First-principles data

HSE gives IrRh3 (Pm-3m, #221) (-3% [001] uniaxial strain) (remark: without LO-TO splitting) a highest zone-center phonon frequency of 255 cm-1.
BEEF-vdW gives RhNb (P4/mmm, #123) (remark: without LO-TO splitting) a highest zone-center phonon frequency of 214 cm-1.
r²SCAN gives C54 Al2Ru (remark: without LO-TO splitting) a highest zone-center phonon frequency of 477 cm-1.
HSE predicts that Sc3Se2S2 (C2/m, #12) (biaxial ε_∥ = +3%, (001) plane) (remark: without LO-TO splitting) has a highest zone-center phonon frequency of 302 cm-1.
r²SCAN gives HfAuCu4 (F-43m) (at 8 GPa) (remark: without LO-TO splitting) a highest zone-center phonon frequency of 368 cm-1.
r²SCAN predicts that Hf8Rh2AgAu (I4/mmm) (remark: without LO-TO splitting) has a highest zone-center phonon frequency of 177 cm-1.
HSE06+D3(BJ) predicts that SbNTe (P21/c) (remark: without LO-TO splitting) has a highest zone-center phonon frequency of 2458 cm-1.
HSE gives Au2ScHgSi2 (P-6m2, #187) (+4.5% (0001) biaxial strain, out-of-plane dimension fixed) (remark: without LO-TO splitting) a highest zone-center phonon frequency of 281 cm-1.
GGA-PBEsol gives Pb2NiZnY (I-4m2, #119) (remark: without LO-TO splitting) a highest zone-center phonon frequency of 176 cm-1.
GGA-PBEsol predicts that AuNaRb3ICl2 (Pm, #6) ([100]–[010] shear strain: +1.5%) (remark: without LO-TO splitting) has a highest zone-center phonon frequency of 149 cm-1.
HSE gives 15R-SiC (+1.6% (11-20) biaxial strain, out-of-plane dimension fixed) (remark: without LO-TO splitting) a highest zone-center phonon frequency of 923 cm-1. Measurements on unstrained SiC (15R, R3m) find a highest zone-centre phonon of 965 cm⁻¹ (Raman).
HSE predicts that Nb4Ta3 (I4/mmm, #139) (remark: without LO-TO splitting) has a highest zone-center phonon frequency of 201 cm-1.
r²SCAN predicts that CeNaS2 (R-3m, #166) (remark: without LO-TO splitting) has a highest zone-center phonon frequency of 251 cm-1.
GGA-PBEsol predicts that rutile SnO2 (P42/mnm, #136) (at 15 gigapascals) (remark: without LO-TO splitting) has a highest zone-center phonon frequency of 818 cm-1. When SnO2 (rutile, P42/mnm) at ambient pressure is measured, the highest zone-centre phonon is 779.2 cm⁻¹ (powder, Raman).
GGA-PBEsol gives Li2SnSSe2 (Imm2) (remark: without LO-TO splitting) a highest zone-center phonon frequency of 357 cm-1.
GGA-PBEsol predicts that MgHg2SeTe2 (Cm, #8) (remark: without LO-TO splitting) has a highest zone-center phonon frequency of 277 cm-1.
PET-MAD-S 1.6 (machine-learned potential) predicts that AuLaBa2 (P4/mmm, #123) (remark: without LO-TO splitting) has a highest zone-center phonon frequency of 87 cm-1.
GGA-PBEsol predicts that Ag2Ba2SeTeH2 (P4mm, #99) (in the Ba2Ag2SeTeF2 lattice) (remark: without LO-TO splitting) has a highest zone-center phonon frequency of 787 cm-1.
PET-OMat-S (machine-learned potential) gives WAs2 (C2/m) (remark: without LO-TO splitting) a highest zone-center phonon frequency of 294 cm-1.
vdW-DF2 gives SnAgSb (F-43m, #216) (uniaxially strained by +2.25% along [001], zero transverse strain) (remark: without LO-TO splitting) a highest zone-center phonon frequency of 79 cm-1.
r²SCAN gives MgGeN2 (I-42d, #122) (at 9 gigapascals) (remark: without LO-TO splitting) a highest zone-center phonon frequency of 797 cm-1.
GGA-PBEsol predicts that Au2AgTeSe3I (Cm, #8) (+3% [001] uniaxial strain) (remark: without LO-TO splitting) has a highest zone-center phonon frequency of 212 cm-1.
PET-OMat-S (machine-learned potential) gives gamma'-MoC (at 8 gigapascals) (remark: without LO-TO splitting) a highest zone-center phonon frequency of 733 cm-1.
r2SCAN+D4 predicts that BiZnCsF6 (P312, #149) (remark: without LO-TO splitting) has a highest zone-center phonon frequency of 438 cm-1.